DFT results

GAM gives VSrO2H [P4/mmm, #123] (remark: doubtful: it includes the strain energy of another functional's geometry) a formation energy of -1.60 eV per atom. rev-vdW-DF2 predicts that BI3 (triiodoborane) [P6_3/m, #176] (at 8 GPa) has a volume of 26.9 Å³ per atom. As measured, BI3 (P63/m) at ambient pressure has a volume of 38.96 Å³/atom (diffraction).